Compound	Space group	Case	Method	Remark	Result	observed
Ti2Cr3Pt3	Pmmm, no. 47	(112) face	r2SCAN	-	surface energy 1.97 J/m²	-
NaMg4As3	R-3m	-	r2SCAN	-	energy of formation -0.77 eV per atom	-
Pd2Au5	C2/c, no. 15	-	r2SCAN	-	shear modulus 37 GPa; Young's modulus 104 GPa	-
ZrCoGa	P-62m	-	r2SCAN	-	energy of formation -0.53 eV per atom	-
Hf3ZrN	C2/m, no. 12	-	r2SCAN	-	calculated band gap 0.00 eV	-
Mn2Fe3Al	Cmmm	(131) surface	r2SCAN	-	work function 4.65 eV	-
Cu11Mn13O32	C2/m, no. 12	-	r²SCAN+U	-	volume 10.3 Å³ per atom	-
Mn5O8	C2/m	-	r²SCAN+U	-	magnetisation 0.00 T; lead of parallel spins over the best other order -1 meV per magnetic atom	-
Mn3PaO6	P1, no. 1	-	HSE06	-	largest atomic moment 4.23 μB; magnetisation 0.57 T; lead of parallel spins over the best other order -35 meV per magnetic atom	-
TiMoB2	Amm2, no. 38	-	r2SCAN	-	energy of formation -0.86 eV per atom	-
HfRh6Si3P	P-6m2, no. 187	-	r2SCAN	-	density 9.87 g/cm³; energy above competing phases 53 meV/atom; cohesive energy 6.04 eV/atom; states at Fermi level 0.41 per eV per atom	-
Ca4Hf4O11	Pm, no. 6	-	r2SCAN	-	volume 13.4 Å³ per atom	-
TiRhAs	Pnma	(210) surface	r2SCAN	-	surface energy 1.43 J/m²	-
AgInTeSe	Cc, no. 9	-	derived from the RPA on the volume (on r²SCAN's orbitals)	-	density by the RPA 5.85 g/cm³	-
FeRh2Cd	P4/mmm, no. 123	-	PBEsol+DMFT at 600 K with a fixed double counting	-	magnetic ions' share of the states at the poorer edge of the gap by DMFT, taken as 0 if there is no gap or a wide band sets it 0.00 %	-
Ti6Si2B	P-62m	-	r2SCAN	-	net moment 0.00 μB per atom	-
triclinic nickel(II) metavanadate	-	-	r²SCAN+U	-	shear modulus 61.1 GPa; Young's modulus 154 GPa	-
ordered MgTe0.75Se0.25	P-4m2, no. 115	-	diffusion Monte Carlo on cohesion (with LDA's fixed nodes)	-	cohesive energy by diffusion Monte Carlo 3.20 eV per atom	-
high-temperature clinoenstatite (magnesium metasilicate)	-	-	r²SCAN+rVV10	-	volume 10.7 Å³ per atom	MgSiO3 (Pbca): volume = 10.42 Å³/atom (diffraction)
(C4H4N2)(C2I2)	P-1, no. 2	(110) face	r²SCAN+rVV10	-	surface energy 0.20 J/m²	-
Ce3Si2	P4/mbm, no. 127	-	r2SCAN	the magnetic order is undecided	largest atomic moment 1.20 μB; magnetisation 0.40 T; size of the spin polarisation at Fermi level 34 %; lead of parallel spins over the best other order 1 meV per magnetic atom	-
Li3FeO3	Pnma	-	r²SCAN+U	-	energy of formation -1.96 eV per atom	-
Th3Si4	Immm, no. 71	-	r2SCAN	-	volume 22.6 Å³ per atom	-
TbMg2 Laves phase	-	(10-11) face	r2SCAN	-	work function 3.47 eV	-